| compound | space group | system | functional | remark | cell volume per atom [Å3/atom] | lab value |
|---|---|---|---|---|---|---|
| BiPSe3 | P21/m | - | SCAN+rVV10 | - | 25 | - |
| manganese boride (MnB2) | P6/mmm | +2.4% uniaxial strain along [0001] | DFT (r2SCAN) | - | 8 | unstrained MnB2 (P6/mmm): volume = 7.93 Å³/atom (diffraction) |
| Sc-Ag-Zn compound Sc5Ag4Zn | P4/mmm | -3% uniaxial strain along [110] | DFT (r2SCAN) | - | 19 | - |
| Ta-Zr-Co compound TaZr3Co4 | Pmmm | - | DFT (PBEsol) | - | 15 | - |
| zinc cadmium telluride (ZnCdTe2) | R3m | - | PET-OMat-S (machine-learned potential) | - | 33 | - |
| copper aluminum indium sulfide (Cu4AlInS6) | Cm | +1% uniaxial strain along [001] | CHGNet 0.3.0 (machine-learned potential) | - | 19 | - |
| silver copper sulfide (AgCuS) | Ima2 | - | r2SCAN+D3(BJ) | - | 19 | AgCuS (Pmc21): volume = 17.58 Å³/atom (13 K, diffraction) |
| rhodium zinc arsenide (Rh3Zn2As) | P-3m1 | - | r2SCAN-L | - | 14 | - |
| CO2 | Pbcn | at 8 GPa | rVV10 | - | 11 | CO2 (Pa-3) at ambient pressure: volume = 14.82 Å³/atom (150 K, diffraction) |
| Zr-Pt compound ZrPt8 | I4/mmm | - | MACE-MPA-0 (machine-learned potential) | - | 16 | - |
| Zr3TiS8 | P-43m | - | DFT (r2SCAN) | - | 20 | - |
| Be2SSe | I-42d | -1% biaxial strain in the (100) plane | DFT (r2SCAN) | - | 16 | - |
| ruthenium arsenide (RuAs4) | C2221 | - | HSE12s+SOC | - | 19 | - |
| MgCuO2 | Cmme | - | DFT (r2SCAN) | - | 9 | - |
| Ta2WGe2 | P4/mbm | +3% biaxial strain in the (001) plane | DFT-LDA | - | 16 | - |
| Ga6PAs5 | C2 | +1% uniaxial strain along [100] | DFT (PBEsol) | - | 22 | - |
| cadmium magnesium selenide (CdMgSe2) | P3m1 | - | DFT (PBEsol) | - | 27 | - |
| chalcopyrite CdSiAs2 | - | at 4 GPa | DFT (PBEsol) | - | 22 | - |
| Co-Ni-Cu compound Co2NiCu | P4mm | - | DFT-LDA | - | 10 | - |
| Ag3AsSe3 | R3c | -1.5% biaxial strain in the (0001) plane | PET-MAD-S 1.6 (machine-learned potential) | - | 24 | unstrained Ag3AsSe3 (R3c): volume = 23.06 Å³/atom (diffraction) |
| Ti-Ni-Pt compound TiNi2Pt | P4/mmm | +1.5% biaxial strain in the (001) plane | N12 | - | 13 | - |
| CrSCl | Pmmn | +1% biaxial strain in the (001) plane | rev-vdW-DF2 | - | 20 | - |
| lithium tin telluride (Li2SnTe3) | Imm2 | - | DFT (r2SCAN) | - | 33 | - |
| L12 AgCu3 | Pm-3m | - | r2SCAN+SOC | - | 13 | - |
| Zn-Sn-Bi compound ZnSnBi2 | I-42d | - | DFT (PBEsol) | - | 34 | - |
| NiCO3 | R-3c | +1% uniaxial strain along [1-100] | DFT (PBEsol) | not the ground state | 9 | unstrained NiCO3 (R-3c): volume = 9.05 Å³/atom (diffraction) |
| silver zinc gallium telluride (AgZn2GaTe4) | I-42m | - | DFT (r2SCAN) | - | 30 | - |
| sulvanite-type Cu3TaS4 | - | - | PET-MAD-S 1.6 (machine-learned potential) | - | 21 | - |
| VRuCoGa | F-43m | - | DFT (PBEsol) | - | 12 | - |
| AsF4 | P1 | - | rev-vdW-DF2 | - | 14 | - |
| Sr-Rh-Ni compound Sr2Rh2Ni | Immm | - | DFT (r2SCAN) | - | 22 | - |
| Pb3STe2 | P-3m1 | - | hybrid DFT (HSE06) | - | 32 | - |